## triclinic copper tungstate
GGA-PBEsol results
isotropic shear modulus: 52.0 GPa
orientation-averaged Young's modulus: 134 GPa
polycrystalline Poisson's ratio ν: 0.286
C<sub>11</sub>: 172 GPa
C<sub>12</sub>: 107 GPa
C<sub>13</sub>: 100 GPa

## rock salt europium selenide in Fm-3m, #225
HSE06+D3 results
isotropic shear modulus: 34.4 GPa
orientation-averaged Young's modulus: 83.7 GPa
polycrystalline Poisson's ratio ν: 0.216
C<sub>11</sub>: 131 GPa
C<sub>12</sub>: 8.1 GPa
C<sub>13</sub>: 8.1 GPa
lab value: C11 116 GPa (cubic, 77 K), C12 12 GPa (cubic, 77 K)

## zinc blende aluminum phosphide
revPBE results
isotropic shear modulus: 46.8 GPa
orientation-averaged Young's modulus: 117 GPa
polycrystalline Poisson's ratio ν: 0.255
C<sub>11</sub>: 123 GPa
C<sub>12</sub>: 58.2 GPa
C<sub>13</sub>: 58.2 GPa

## NiCr2O4 in Fd-3m
HSE results
isotropic shear modulus: 67.9 GPa
orientation-averaged Young's modulus: 183 GPa
polycrystalline Poisson's ratio ν: 0.346
C<sub>11</sub>: 260 GPa
C<sub>12</sub>: 168 GPa
C<sub>13</sub>: 168 GPa
lab value: C11 252 GPa (spinel), C12 140 GPa (spinel)

## gillespite (BaFeSi<sub>4</sub>O<sub>10</sub>)
r²SCAN results
isotropic shear modulus: 28.8 GPa
orientation-averaged Young's modulus: 78.1 GPa
polycrystalline Poisson's ratio ν: 0.356
C<sub>11</sub>: 168 GPa
C<sub>12</sub>: 97.4 GPa
C<sub>13</sub>: 61.0 GPa

## molybdenum (Mo)
PBE+D3 results
isotropic shear modulus: 130 GPa
orientation-averaged Young's modulus: 337 GPa
polycrystalline Poisson's ratio ν: 0.299
C<sub>11</sub>: 496 GPa
C<sub>12</sub>: 170 GPa
C<sub>13</sub>: 170 GPa
lab value: shear modulus 120 GPa (bcc), Young's modulus 343 GPa (single crystal or bulk), Poisson's ratio 0.307, C11 460 GPa (single crystal, 293 K, ultrasonic), C12 176 GPa (bcc)

## CaPtO<sub>3</sub> in Cmcm, #63
PBE+D3 results
isotropic shear modulus: 74.4 GPa
orientation-averaged Young's modulus: 193 GPa
polycrystalline Poisson's ratio ν: 0.297
C<sub>11</sub>: 346 GPa
C<sub>12</sub>: 94.5 GPa
C<sub>13</sub>: 64.8 GPa

## lutetium nickel borocarbide (LuNi<sub>2</sub>B<sub>2</sub>C) in I4/mmm, #139
r2SCAN+rVV10 results
isotropic shear modulus: 84.8 GPa
orientation-averaged Young's modulus: 224 GPa
polycrystalline Poisson's ratio ν: 0.321
C<sub>11</sub>: 310 GPa
C<sub>12</sub>: 178 GPa
C<sub>13</sub>: 139 GPa
lab value: C11 293.9 GPa (77 K, ultrasonic phase method), C12 163.4 GPa (77 K, ultrasonic phase method)

## LiAlSi2O6 in C2/c
HSEsol results
isotropic shear modulus: 85.6 GPa
orientation-averaged Young's modulus: 216 GPa
polycrystalline Poisson's ratio ν: 0.260
C<sub>11</sub>: 231 GPa
C<sub>12</sub>: 102 GPa
C<sub>13</sub>: 109 GPa
lab value: shear modulus 72 GPa (spodumene, single crystal, 298 K, isotropic average), Poisson's ratio 0.26 (spodumene, isotropic Voigt-Reuss-Hill average from single-crystal elastic constants); LiAlSi2O6 (keatite type, P41212): Young's modulus 118 GPa (ceramic)

## gray arsenic
r2SCAN+D4 results
isotropic shear modulus: 26.0 GPa
orientation-averaged Young's modulus: 64.1 GPa
polycrystalline Poisson's ratio ν: 0.231
C<sub>11</sub>: 136 GPa
C<sub>12</sub>: 47.2 GPa
C<sub>13</sub>: 31.6 GPa
lab value: Young's modulus 75.8 GPa, C11 123.6 GPa (295 K, quoted from Pace et al.), C12 19.7 GPa (α-As), C13 64.3 GPa (trigonal, single crystal, 298 K)

## NaCl-type cesium hydride
GGA-PBEsol results
isotropic shear modulus: 7.52 GPa
orientation-averaged Young's modulus: 18.1 GPa
polycrystalline Poisson's ratio ν: 0.204
C<sub>11</sub>: 26.5 GPa
C<sub>12</sub>: 2.0 GPa
C<sub>13</sub>: 2.0 GPa

## β-iron monoboride
revPBE+D3 results
isotropic shear modulus: 155 GPa
orientation-averaged Young's modulus: 399 GPa
polycrystalline Poisson's ratio ν: 0.286
C<sub>11</sub>: 403 GPa
C<sub>12</sub>: 273 GPa
C<sub>13</sub>: 200 GPa
lab value: Young's modulus 350 GPa, Poisson's ratio 0.15

## Mg<sub>10</sub>Si<sub>3</sub>O<sub>14</sub>(OH)<sub>4</sub> in Pnn2, #34
GGA-PBE results
isotropic shear modulus: 86.2 GPa
orientation-averaged Young's modulus: 213 GPa
polycrystalline Poisson's ratio ν: 0.238
C<sub>11</sub>: 250 GPa
C<sub>12</sub>: 60.9 GPa
C<sub>13</sub>: 87.6 GPa
lab value: Mg10Si3O14(OH)4 (superhydrous B, Pnnm): shear modulus 96.99 GPa (Hill average of single-crystal elastic constants), Poisson's ratio 0.24 (Hill average of single-crystal elastic constants)

## α-quartz-type gallium arsenate
r2SCANh results
isotropic shear modulus: 23.5 GPa
orientation-averaged Young's modulus: 58.3 GPa
polycrystalline Poisson's ratio ν: 0.241
C<sub>11</sub>: 55.4 GPa
C<sub>12</sub>: 21.9 GPa
C<sub>13</sub>: 23.6 GPa
lab value: C11 59.3 GPa (by Brillouin spectroscopy, on a single crystal), C12 21.1 GPa (single crystal, Brillouin spectroscopy)

## Zr3Al in Pm-3m
BEEF-vdW results
isotropic shear modulus: 56.5 GPa
orientation-averaged Young's modulus: 143 GPa
polycrystalline Poisson's ratio ν: 0.265
C<sub>11</sub>: 149 GPa
C<sub>12</sub>: 77.1 GPa
C<sub>13</sub>: 77.1 GPa
lab value: Young's modulus 135 GPa (L1_2)

## α-boron suboxide
PBE0 results
isotropic shear modulus: 223 GPa
orientation-averaged Young's modulus: 511 GPa
polycrystalline Poisson's ratio ν: 0.148
C<sub>11</sub>: 627 GPa
C<sub>12</sub>: 132 GPa
C<sub>13</sub>: 50.1 GPa
lab value: shear modulus 204 GPa, Young's modulus 459 GPa (ceramic, 298 K, with <1% B2O3, extrapolated to zero porosity)